First-principles data

Nb2SnO6 [P-3m1], at 2 GPa; DFT (r2SCAN); volume change: -1.244 %
Ru2Co4InAl [R-3m], on the lattice of Fe2Co4InAl; DFT-PBE; density of states N(E) averaged over approximately EF ± 0.2 eV: 0.771 states/eV per atom; spin polarization around the Fermi energy: -30.26 %; maximum atom-resolved spin moment: 1.478 Bohr magnetons
BaSr₂Ru₃O₉ [Cmmm, #65], (100)-plane biaxial strain: -1.5%; DFT-PBE; density of states N(E) averaged over approximately EF ± 0.4 eV: 0.564 states/eV per atom; spin polarization around the Fermi energy: -3.08 %; energy difference ΔE with respect to the unstrained lattice: 5.654 meV per atom; ⟨σ∥⟩ (tension positive): -4.403 GPa
wurtzite BP [P63mc]; PET-OMat-S (machine-learned potential) (remark: without LO-TO splitting); highest Γ-point phonon frequency: 799 cm^-1; vs observed: BP (zinc blende, F-43m): highest zone-centre phonon 794 cm⁻¹ (300 K, Raman scattering)
Zn₂InAl₃O₈ [R-3m, #166]; DFT-PBE; harmonic mean of the directional hole effective masses: 1.828 mₑ
Co₃NiTi₂ [Amm2, #38]; DFT-PBEsol; density of states N(E) averaged over approximately EF ± 0.2 eV: 1.138 states/eV per atom
Hf2Zr3TaN6 [P3m1], -3% biaxial strain in the (0001) plane; DFT (r2SCAN); computed band-gap energy: 0.00 eV
cubic perovskite rubidium trifluoromanganate, (001)-plane biaxial strain: -2%; AM05; average volume per atom: 14.8 Å³ per atom
TiAl₃O₆ [R3, #146], using the YAl₃O₆ cell parameters; DFT (LDA); density of states N(E) averaged over approximately EF ± 0.2 eV: 0.571 states/eV per atom; spin polarization around the Fermi energy: 100 %; maximum atom-resolved spin moment: 1.011 Bohr magnetons
BAlAsSb [P3m1]; revPBE; ΔHf: 0.34 eV atom⁻¹
Ag₅In₃Bi₄ [Pmm2, #25], using the Ag₅In₃Sb₄ cell parameters; DFT (r2SCAN); density of states N(E) averaged over approximately EF ± 0.4 eV: 0.348 states/eV per atom
HfZrSn₂Se₈, 2D sheet, uniaxially strained by -2.4% along a shortest lattice vector; DFT (LDA); uniaxial stress (tension positive): -0.766 N/m
NbSiC₂ [P3m1, #156], (0001)-plane biaxial strain: +1%; DFT-PBE; out-of-plane strain normal to (0001): -0.569 %
NaCl-type strontium monosulfide, uniaxial strain ∥ [001]: +1%; WC; minimum optical phonon frequency ω_min at the Γ point (imaginary modes negative): 178.9 cm^-1
ScGaO₃ [P6₃/mmc, #194]; DFT-PBE; computed band-gap energy: 2.67 eV
cubic perovskite lanthanum aluminium oxide, uniaxial strain ∥ [111]: -0.8%; PW91; energy difference ΔE with respect to the unstrained lattice: 0.782 meV per atom; longitudinal stress in uniaxial tension (+) or compression (−): -2.934 GPa
InAlN2 [Cm]; DFT (LDA); computed band-gap energy: 1.38 eV; vs observed: Al0.5In0.5N (alloy, wurtzite, P63mc): optical gap 2.56 eV (film, sputtered on sapphire, degenerate n-type 10^20-10^21 cm-3, Burstein-Moss shifted)
ZnCdTe₂ [P-4m2, #115], (001)-plane biaxial strain: +1.2%; DFT (r2SCAN); energy difference ΔE with respect to the unstrained lattice: 1.406 meV per atom; ⟨σ∥⟩ (tension positive): 0.626 GPa
CdHgSe₂ [P-4m2, #115], (001)-plane biaxial strain: -3%; DFT-PBE; average volume per atom: 29.7 Å³ per atom
half-Heusler TiPtGe, (001)-plane biaxial strain: +0.8%; PBE+SOC (remark: doubtful); me*: 0.51 mₑ
GeScInSe₄ [I-4m2, #119], (001)-plane biaxial strain: +1%; revPBE; average volume per atom: 26.6 Å³ per atom
RuIr [P-6m2, #187]; DFT-PBEsol (remark: without LO-TO splitting); highest Γ-point phonon frequency: 229 cm^-1
WReS₂Te₂ [P-6m2, #187]; rev-vdW-DF2; density of states N(E) averaged over approximately EF ± 0.2 eV: 0.434 states/eV per atom
Mg₂Zn₃O₅ [Cm, #8]; MACE-MPA-0 (machine-learned potential); average volume per atom: 12.3 Å³ per atom
Ge₂SiN₄ [R3m, #160]; SevenNet-0 (machine-learned potential); average volume per atom: 9.6 Å³ per atom
Ag₂Ni₃Sn₂ [C2/m, #12]; WC; density of states N(E) averaged over approximately EF ± 0.2 eV: 0.644 states/eV per atom
Ru₃MnO₈ [C2/m, #12]; DFT-PBE; shortest O nearest-neighbour distance: 1.925 Å; maximum first-shell O–neighbour separation r_max: 2.003 Å
yttrium monoaluminate [Imma, #74], uniaxial strain ∥ [100]: -2.25%; DFT-PBEsol; energy difference ΔE with respect to the unstrained lattice: 5.851 meV per atom; longitudinal stress in uniaxial tension (+) or compression (−): -8.114 GPa
CuSiSb2 [P4/mmm], at 6 GPa; PW91+SOC; density of states N(E) averaged over approximately EF ± 0.2 eV: 0.499 states/eV per atom
SrRuNO₂ [P4/mmm, #123]; PET-OMat-S (machine-learned potential); K0: 168 GPa
Bi₃SbS₆, 2D sheet; hybrid DFT (HSE06); computed direct band gap: 1.726 eV
SrFe₂HfO₆ [R32, #155]; DFT-PBE; density of states N(E) averaged over approximately EF ± 0.2 eV: 0.455 states/eV per atom; spin polarization around the Fermi energy: -63.34 %; maximum atom-resolved spin moment: 2.781 Bohr magnetons